Computed values

Within r²SCAN, SrRh6Sn3As in P-6m2 is found to have a density of states within about 0.4 eV of the Fermi level of 0.424 states/eV per atom. Within LDA, MgScSi6 in P4/mmm is found to have a theoretical band gap of 0.00 eV. MgHf4TiNi6 in Imm2 was studied in PBEsol, where its density of states within about 0.4 eV of the Fermi level equals 0.791 states/eV per atom. Fr3HCl2 in P-3m1 was studied in PBEsol, where its shear modulus (Hill average) equals 6.07 GPa, its Young's modulus (Hill average) equals 15.52 GPa, its elastic constant C11 equals 18.28 GPa, its elastic constant C12 equals 6.62 GPa and its elastic constant C13 equals 9.41 GPa. Within LDA, Cu2CaSiSSe3 in Cm is found to have a hole mass (harmonic mean over directions) of 0.638 m_e. Within MS-PBEl, HfPd2In in P4/mmm (under uniaxial strain of +0.75% in the [100] direction) is found to have a volume of 18.0 Å³ per atom. Within PBEsol, Ag2Cu2O3 in I41/amd is found to have a spin polarisation near the Fermi level of 3.06 %. Within PET-OMAD-S (machine-learned potential), ZrHgS2 in R-3m (remark: without LO-TO splitting) is found to have a highest zone-center phonon of 340 cm⁻¹. Within PBEsol, Mg3S2Se in R3m is found to have a formation energy of -1.35 eV per atom. Co3Zn2Ga in P-3m1 was studied in PET-OMat-S (machine-learned potential), where its bulk modulus equals 165 GPa. Within MEAM (force field), Mn4Ni5 in I4/mmm (-1.5% (001) biaxial strain) (remark: not the ground state) is found to have a volume of 11.5 Å³ per atom. Experiment gives YS (Fm-3m) a volume of 20.65 Å³/atom (diffraction). Within PBEsol, rock-salt YS in Fm-3m is found to have a volume of 20.3 Å³ per atom. Hf4AuCdC2 in P-6m2 was studied in MACE-MPA-0 (machine-learned potential), where its shear modulus (Hill average) equals 60.38 GPa, its Young's modulus (Hill average) equals 155.4 GPa, its elastic constant C11 equals 221.0 GPa, its elastic constant C12 equals 83.84 GPa, its elastic constant C13 equals 73.43 GPa and its elastic constant C33 equals 191.9 GPa. KRuO3 in P21/c was studied in r²SCAN (remark: doubtful), where its hole mass (harmonic mean over directions) equals 5.452 m_e. TiV3Rh12 in Im-3m was studied in PBEsol, where its formation energy equals -0.46 eV per atom. Within PBEsol, InBP2 in P3m1 is found to have a formation energy of 0.14 eV per atom. Within SevenNet-l3i5 (machine-learned potential), Co4N in Pm-3m (under uniaxial strain of +1% in the [001] direction) is found to have a volume of 10.4 Å³ per atom. Within MACE-MPA-0 (machine-learned potential), Ti2Nb4Ni9 in P-1 is found to have a formation energy of -0.20 eV per atom. In3GaAl3P7 in R3m was studied in PBEsol, where its volume equals 22.4 Å³ per atom. Co6LiZnGa4 in I4/mmm was studied in SG4, where its density of states within about 0.4 eV of the Fermi level equals 0.896 states/eV per atom. Within SCAN0, LiGeBiSe3 in P3m1 is found to have a theoretical band gap of 1.91 eV. Within PBEsol, Ag3Pd3InSb in Imm2 (-2.4% biaxial strain in the (010) plane) is found to have a density of states within about 0.2 eV of the Fermi level of 0.391 states/eV per atom, an energy relative to the unstrained cell of 13.61 meV/atom and a mean in-plane stress, positive in tension of -5.550 GPa. Ti6IrCu in I4/mmm was studied in PET-MAD-S 1.6 (machine-learned potential), where its volume equals 15.8 Å³ per atom. MoWCoNi2Si4 in C2 was studied in PBEsol, where its density of states within about 0.4 eV of the Fermi level equals 0.518 states/eV per atom.